Computed values

[r2SCAN+rVV10] Bi3Se2S2 [C2/m]: formation energy from the elements = -0.29 eV per atom
[r2SCAN] Y4Pd12Cu [Im-3m]: ε_2^inter(3 eV) = 19, ε_2^inter(5 eV) = 8.0
[r2SCAN] NaCu2(SeO4)2(OH)2 [C2/m]: Se-site V_zz = 6.09 ×10²¹ V/m², EFG asymmetry parameter η at the Se site = 0.58
[r2SCAN+U] Na2TlNpBr6 [R3]: Bader partial charge averaged over Na sites = 0.88 e, Bader partial charge averaged over Tl sites = 0.72 e, Bader partial charge averaged over Np sites = 2.00 e, Bader partial charge averaged over Br sites = -0.75 e
[r2SCAN] CaY4Se5 [R-3m]: N_3d(E_F) of Ca in states/(eV·Ca atom) = 0.19, N_4d(E_F) of Y in states/(eV·Y atom) = 0.73, N_4p(E_F) of Se in states/(eV·Se atom) = 0.058
[r2SCAN+U] potassium tetrafluoroferrate(III) [Pnma]: Bader partial charge averaged over K sites = 0.91 e, Bader partial charge averaged over Fe sites = 2.15 e, Bader partial charge averaged over F sites = -0.76 e
[r2SCAN] Sc3Os2Al [P4/mmm]: average imaginary part of the interband relative permittivity (800–2500 nm) = 22
[r2SCAN+rVV10] C7H6ClNO2 [P-1]: magnitude of the Cl quadrupole coupling constant = 67.4 MHz, max. NQR freq. (Cl) = 33.9 MHz
[r2SCAN] TiGa2Al [I4/mmm]: atomic volume = 15.3 Å3/atom
[r2SCAN] BaLaCuS3 [Pnma]: centroid of the occupied Cu 3d PDOS (E_VBM = 0) = -1.77 eV, S 3p orbital occupancy per atom = 5.0, centroid of the occupied S 3p PDOS (E_VBM = 0) = -2.78 eV
[r2SCAN+rVV10] SrGa2Te4 [I422]: formation energy from the elements = -0.86 eV per atom
[r2SCAN] HfZr2NiAg2Al3 [Amm2]: DOS(E_F) (with SOC) = 0.43 per eV per atom
[r2SCAN] LaCeH4 [P4/mmm]: net magnetic moment μ = 0.00 Bohr magnetons per atom
[r2SCAN+rVV10] SnGe2Te2Se [Cmc21]: atomic volume = 33.6 Å3/atom
[r2SCAN+rVV10] RbCuPS4 [I4/mcm]: B_0 = 18 GPa
[r2SCAN] Mn2AsP [P-6m2]: P 3p orbital occupancy per atom = 4.0, P 3p-band center vs. E_F (occupied states) = -3.96 eV
[r2SCAN] LaAl3Si2 [P6/mmm]: bare intraband plasma frequency ħω_p = 6.11 eV, lowest principal unscreened plasma frequency = 5.15 eV, ħω of the lowest plasmon = 14.37 eV, −ε_1/ε_2 at 633 nm = 0.25, solar-weighted absorptance of an optically thick sample = 31 %, VLT (10 nm film) = 15 %
[HSE06] C9H11NOS [P-1]: computed band gap = 4.29 eV
[r2SCAN] Mg2AuIn8 [P4/mmm]: bare intraband plasma frequency ħω_p = 7.56 eV, lowest principal unscreened plasma frequency = 7.16 eV, ħω of the lowest plasmon = 11.06 eV, −ε_1/ε_2 at 633 nm = 2.0, solar-weighted absorptance of an optically thick sample = 13 %, VLT (10 nm film) = 14 %
[r2SCAN] LaNi2GaSb [P4/nmm]: bare intraband plasma frequency ħω_p = 3.86 eV, lowest principal unscreened plasma frequency = 2.98 eV, ħω of the lowest plasmon = 14.01 eV, −ε_1/ε_2 at 633 nm = 0.04, solar-weighted absorptance of an optically thick sample = 46 %, VLT (10 nm film) = 37 %
[r2SCAN] ZrPtZn5 [P4/mmm]: C11 = 207 GPa, C12 = 23.6 GPa, C13 = 104 GPa, C33 = 153 GPa, C44 = 78.9 GPa, C66 = 26.6 GPa
[r2SCAN] Cu2Ag3Au3 [Immm]: worst-axis resistivity scaling figure of merit ρ_0 × λ = 10.6 ×10⁻¹⁶ Ω m²
[r2SCAN+rVV10] Ca3YSe4 [Cmmm]: VLT (10 nm film) = 93 %, energy width ΔE of the hyperbolic window = 0.00 eV, average imaginary part of the interband relative permittivity (800–2500 nm) = 0.67
[r2SCAN] SrZrRh2 [P4/mmm]: real part of the relative permittivity at 633 nm = -1.3, ε_2 at 633 nm = 13
[r2SCAN shifted to the HSE06 gap] K2ZnCr2O8·2H2O [C2/c]: principal refractive index at 589 nm (axis inclined 44° to c) = 1.89, refractive index along the b axis at 589 nm = 1.97, 589 nm refractive index along an indicatrix axis inclined at 17° to a = 1.98
[r2SCAN] CuNbN2 [R-3m]: r2SCAN E_g w/o SOC = 0.46 eV [observed: optical gap = 1.3 eV (optical absorption onset)]
[HSE06] C20H22Ag2F12O4S4 [P-1]: computed band gap = 3.73 eV
[r2SCAN] A15 V3Pt [Pm-3n]: atomic volume = 13.8 Å3/atom [observed: volume = 13.89 Å³/atom (diffraction)]
[r2SCAN] Hf2GaBi3 [P-4m2]: Fermi-level density of states = 0.41 per eV per atom
[r2SCAN+rVV10 shifted to the HSE06 gap] BaYAuTeSe2 [Cmcm]: long-wavelength index of refraction = 2.77, optical dielectric constant = 7.66, index of refraction at 589 nm = 3.12, Δn (long-wavelength limit) = 0.088, birefringence at 589 nm = 0.171, absorption threshold for vertical transitions at α = 1 μm⁻¹ = 1.79 eV
[r2SCAN] V6Mo3Ru [P21/m]: closest V–Mo contact distance = 2.57 Å, V–V nearest-neighbor distance = 2.58 Å, closest V–Ru contact distance = 2.59 Å
[r2SCAN + SOC] LuTa3O9 [P21/m]: r2SCAN E_g w/ SOC = 3.88 eV